Computed values

hexagonal ThRhAs [P6<sub>3</sub>/mmc] / r2SCAN meta-GGA / mean atomic volume: 20.9 A^3/atom
orthorhombic NiBi<sub>3</sub> [Pnma] / r2SCAN+rVV10 / mean atomic volume: 26.1 A^3/atom
hexagonal Ti<sub>4</sub>Ge<sub>2</sub>N<sub>3</sub> [P6<sub>3</sub>/mmc] / r2SCAN meta-GGA / mean atomic volume: 11.9 A^3/atom
clinopyroxene CaZnGe<sub>2</sub>O<sub>6</sub> [C2/c] / r2SCAN meta-GGA / mean atomic volume: 11.9 A^3/atom; vs measured: volume 12.01 Å³/atom (298 K, diffraction)
Mn2CeGe2 [I4/mmm] / r2SCAN meta-GGA / mean atomic volume: 19.0 A^3/atom
IrRhScSi2 [P4/nmm] / DFT (PBEsol) / mean atomic volume: 15.3 A^3/atom
trigonal RbYS<sub>2</sub> [P-3m1] / r2SCAN+rVV10 / mean atomic volume: 27.3 A^3/atom; vs measured: RbYS2 (R-3m): volume 26.95 Å³/atom (302 K, diffraction)
orthorhombic TlGeON [Pca2<sub>1</sub>] / HSE06+D3 / mean atomic volume: 16.1 A^3/atom
cubic TiP<sub>2</sub>O<sub>7</sub> [Pa-3] / r2SCAN meta-GGA / mean atomic volume: 13.5 A^3/atom
tetragonal InSnF<sub>3</sub> [P4/nmm] / optB86b-vdW / mean atomic volume: 19.4 A^3/atom
Ti8N5 [P-4m2] / r2SCAN meta-GGA / mean atomic volume: 11.5 A^3/atom
trigonal Co<sub>2</sub>Ni<sub>3</sub>Al<sub>4</sub> [P-31m] / r2SCAN meta-GGA / mean atomic volume: 11.7 A^3/atom
trigonal ordered Cs<sub>0.5</sub>Li<sub>0.5</sub>ZnSb [P-3m1] / r2SCAN meta-GGA / mean atomic volume: 27.7 A^3/atom
orthorhombic CaSbO<sub>2</sub>I [Cmmm] / r2SCAN meta-GGA / mean atomic volume: 20.7 A^3/atom
triclinic CsCu<sub>2</sub>ScBr<sub>6</sub> [P1] / r2SCAN+rVV10 / mean atomic volume: 29.0 A^3/atom
ZnPtF6 [R-3] / PBE0 / mean atomic volume: 13.0 A^3/atom; vs measured: volume 12.37 Å³/atom (diffraction)
1H-CaAlSi [P-6m2] / DFT (PBE) / mean atomic volume: 22.4 A^3/atom
orthorhombic NdRhCuGe<sub>2</sub> [Cmme] / r2SCAN meta-GGA / mean atomic volume: 17.8 A^3/atom
rutile TiO<sub>2</sub> / r2SCAN+rVV10 / mean atomic volume: 10.3 A^3/atom; vs measured: volume 10.38 Å³/atom (diffraction)
rhombohedral YBr<sub>3</sub> [R-3] / r2SCAN+D4 / mean atomic volume: 35.3 A^3/atom
DyCoRu2B2 [Cmmm] / r2SCAN meta-GGA / mean atomic volume: 12.4 A^3/atom
Ba3Al3Si [Imm2] / r2SCAN meta-GGA / mean atomic volume: 33.5 A^3/atom
rhombohedral Eu<sub>2</sub>BeSiF<sub>2</sub> [R3m] / HSE06 hybrid DFT / mean atomic volume: 18.7 A^3/atom
orthorhombic LuPtGa [Pnma] / r2SCAN meta-GGA / mean atomic volume: 18.5 A^3/atom